## NiLa2Ba2Te2O12 in R-3
r2SCAN+U results
largest spin moment within a sphere: 1.71 μB

## ordered Mn2In0.5Ga0.5C in P-6m2
r²SCAN results
largest spin moment within a sphere: 2.46 μB
mean spin splitting in the top 1 eV of filled states: 0.024 eV
mean spin splitting in the bottom 1 eV of empty states: 0.023 eV
largest spin polarisation of a current: 0.0 %
best other order less best altermagnet: 12 meV per magnetic atom

## MnBa4N4 in P-1
r²SCAN results
largest spin moment within a sphere: 1.35 μB

## Rb3Sr2UTe6 in C2/m
r2SCAN+rVV10 results
largest spin moment within a sphere: 1.70 μB

## IrCs4O5 in I4
r²SCAN results
largest spin moment within a sphere: 1.02 μB

## VTiS3 in R-3
r²SCAN results
largest spin moment within a sphere: 1.96 μB

## Pd5MnS in P4/mmm
r²SCAN results
largest spin moment within a sphere: 4.31 μB

## double perovskite WNiCa2O6
r2SCAN+U results
largest spin moment within a sphere: 1.71 μB
best other order less best altermagnet: -8.9 meV per magnetic atom
lab value: ordered moment 1.94 μB (for Ni, at 10 K, by neutron diffraction, on a powder)

## CrMgY2O6 in P-1
r2SCAN+U results
largest spin moment within a sphere: 1.66 μB

## CoY2 in C2/m
r²SCAN results
largest spin moment within a sphere: 1.31 μB

## MgAgSrF6 in P42nm
r²SCAN results
largest spin moment within a sphere: 0.59 μB
best other order less best altermagnet: -3.8 meV per magnetic atom

## BeAgKF5 in C2/c
r²SCAN results
largest spin moment within a sphere: 0.50 μB
mean spin splitting in the top 1 eV of filled states: 0.046 eV
mean spin splitting in the bottom 1 eV of empty states: 0.021 eV
best other order less best altermagnet: 0.0 meV per magnetic atom